Calculated properties

Compound & Space group & Case & experimental value & Functional & Remark & Result \\
\hline
NaNSe$_3$ & R$\bar{3}$c & - & - & DFT-PBEsol & without LO-TO splitting & highest zone-center phonon 690 cm-1 \\
InAlP$_2$ & P3m1 & - & - & PET-MAD-S 1.6+D3(BJ) (machine-learned potential) & without LO-TO splitting & highest zone-center phonon 416 cm-1 \\
hcp Mg & - & +1.5% (10$\bar{1}$0) biaxial strain & - & PBE+rVV10L & doubtful & mean Fermi velocity 9.426 10⁵ m/s; energy relative to the unstrained cell 0.582 meV/atom \\
Ag2InSn & P4/mmm & - & - & DFT-PBEsol & - & resistivity times mean free path, ρλ (along c) 10.06 10⁻¹⁶ Ω m² \\
NaNCO & R3m & - & volume 13.93 Å³/atom (diffraction) & DFT-r2SCAN & - & volume 13.8 Å³/atom \\
wurtzite AlN & P63mc & - & - & DFT-PBE & - & electron effective mass 0.29 m_e \\
B3 BeTe & - & under 4 GPa pressure & BeTe (F-43m) at ambient pressure: bulk modulus 66.8 GPa & PET-OMAD-S (machine-learned potential) & - & bulk modulus 74 GPa \\
TiSiC$_2$ & P3m1 & - & - & DFT (LDA) & doubtful & electron effective mass 0.24 m_e \\
AlB2-type VB2 & P6/mmm & - & - & DFT-PBE & - & density of states within about 0.2 eV of the Fermi level 0.394 states/eV per atom; mean Fermi velocity 5.025 10⁵ m/s; Drude plasma energy (mean over directions) 6.131 eV; Drude plasma energy (in the basal plane) 5.836 eV; Drude plasma energy (along c) 6.683 eV; resistivity times mean free path, ρλ (mean over directions) 7.121 10⁻¹⁶ Ω m² \\
NiCu$_2$Al & F$\bar{4}$3m & - & - & DFT-PBEsol & - & volume 11.6 Å³/atom \\
MgZn$_3$Te$_4$ & I$\bar{4}$2m & - & MgZn3Te4 (alloy, F-43m): band gap 2.4 eV (UV-vis-NIR transmittance) & DFT-PBE & - & calculated smallest direct gap 1.262 eV \\
rocksalt KCl & Fm$\bar{3}$m & - & band gap 8.5 eV (rock-salt, approximate) & WC & - & calculated band gap 5.18 eV \\
fcc Al & - & [001] axis strained by +2%, remaining dimensions unchanged & unstrained Al (Fm-3m): plasma energy 12.5 eV (298 K, intraband Drude strength, optical), plasma energy 15 eV, plasma energy 15.3 eV (Drude fit to optical data), product of resistivity and mean free path 7.6 10⁻¹⁶ Ω m² (single crystal, by Fuchs' model, residual resistivity against thickness) & DFT-PBE & - & density of states within about 0.2 eV of the Fermi level 0.417 states/eV per atom; mean Fermi velocity 14.48 10⁵ m/s; Drude plasma energy (mean over directions) 12.44 eV; Drude plasma energy (in the basal plane) 12.36 eV; Drude plasma energy (along c) 12.60 eV; resistivity times mean free path, ρλ (mean over directions) 5.077 10⁻¹⁶ Ω m² \\
BaAgSb & P63/mmc & on the lattice of BaAgBi & - & B3PW91 & - & calculated band gap 0.80 eV \\
CuAu-ordered GaAlN$_2$ & P$\bar{4}$m2 & - & - & GW (G0W0@PBE) & - & calculated band gap 4.31 eV \\
body-centered cubic Li & - & - & plasma energy 6.4 eV (Drude fit to optical data) & optB88-vdW & - & density of states within about 0.2 eV of the Fermi level 0.476 states/eV per atom; mean Fermi velocity 8.402 10⁵ m/s; Drude plasma energy (mean over directions) 6.777 eV; resistivity times mean free path, ρλ (mean over directions) 9.325 10⁻¹⁶ Ω m² \\